At the LDA level, GaCr2GeC (#187) shows a magnetic moment per atom of 0.0 Bohr magnetons per atom.

At the r²SCAN level, Cu8Y (#166) shows a formation energy from the elements of -0.1 eV/atom.

According to rev-vdW-DF2, Sn28O41Se (#1) has a formation energy from the elements of -1.6 eV/atom.

At the r2SCANh level, Al23Y11Ge2N36 (#1) shows a formation energy from the elements of -1.6 eV/atom.

According to r2SCAN+rVV10, Al3GaTe5 (#155) has a volume per atom of 31 Å^3/atom.

According to r²SCAN, a (100)-oriented TlCd2O5B surface (#12) has a surface formation energy of 1.5 J m-2.

According to r²SCAN, Ta2SrO6 (#162) has a bulk modulus K of 105 GPa.

At the r²SCAN level, Hg3Os4Zr3Hf3 (#107) shows a formation energy from the elements of -0.5 eV/atom.

According to r²SCAN, Mn11Fe2Co25 (P-1) has a magnetic moment per atom of 2.3 Bohr magnetons per atom.

According to HSE, In4Y2O9 (#165) has a calculated E_gap of 3.8 eV.

According to r²SCAN, a (01-18)-oriented Zr3ScC4 surface (#166) has a surface formation energy of 1.7 J m-2.

At the r²SCAN level, Ni3Ge2 (#193) shows a magnetic moment per atom of 0.0 Bohr magnetons per atom.

According to r2SCAN+rVV10, BiNaTeS (#129) has a formation energy from the elements of -0.7 eV/atom.

According to r²SCAN, Hf6Sc8N9 (#160) has a bulk modulus K of 168 GPa.

At the r²SCAN level, the (110) surface of K2TaNbO6 (P4mm) shows a surface formation energy of 1.2 J m-2.

At the r²SCAN level, a (10-13)-oriented Ta2C surface (#156) shows a surface formation energy of 2.9 J m-2.

According to r²SCAN, Ru7Nb3O20 (Pmmn) has a formation energy from the elements of -1.7 eV/atom.

At the r²SCAN level, Hf3Ba4O10 (#139) shows a volume per atom of 15 Å^3/atom.

At the GGA-PBEsol level, Al9Co2K (#191) shows a bulk modulus K of 79 GPa.

At the r²SCAN level, Al4Zn (#166) shows a mass density of 3.67 g/cc, an energy relative to competing phases of 17 meV atom⁻¹, an atomisation energy per atom of 3.15 eV/atom and a D(EF) of 0.34 per eV per atom.

At the the study of adsorption in HSE06 (starting from r2SCAN's structures) level, a (-111)-oriented ordered Hf0.5Ti0.5V2MoO10 surface (#1) (slab: large) shows an adsorption energy E_ads of H at the HSE06 level of -1.93 eV.

At the r2SCAN+rVV10 level, Sn2HgCaN2 (#164) shows a volume per atom of 20 Å^3/atom.

At the r²SCAN level, V3S4 (#176) shows a mass density of 3.62 g/cc, an energy relative to competing phases of 47 meV atom⁻¹ and an atomisation energy per atom of 4.95 eV/atom.

At the GGA-PBEsol level, Sr7Sn10As12 (P2/m) shows a magnetic moment per atom of 0.0 Bohr magnetons per atom.

At the HSE level, pyrochlore Ti2Y2O7 (#227) shows a calculated E_gap of 4.5 eV.

According to r²SCAN, CuLa4Sb4 (#215) has a mass density of 6.41 g/cc, an energy relative to competing phases of 48 meV atom⁻¹, an atomisation energy per atom of 4.62 eV/atom and a D(EF) of 0.27 per eV per atom.

According to HSE, sulvanite-type TaCu3Se4 (#215) has a calculated direct band gap of 3.03 eV and a calculated fundamental gap including spin–orbit effects of 2.42 eV. In the lab, it shows a band gap of 2.36 eV (powder, optical measurement).

According to r2SCAN+rVV10, Mg12Zn3ReTe16 (I-43m) has a magnetic moment per atom of 0.0 Bohr magnetons per atom.

At the r2SCAN+rVV10 level, Cd2I3 (P-3m1) shows an elastic shear modulus of 9 GPa and an elastic modulus of 23 GPa.

According to r²SCAN, HfAsN (#63) has a volume per atom of 18 Å^3/atom.

According to r²SCAN, RbNb5O13 (Immm) has a formation energy from the elements of -2.9 eV/atom.

According to HSE, LuSrBaH7 (#15) has a calculated E_gap of 3.0 eV.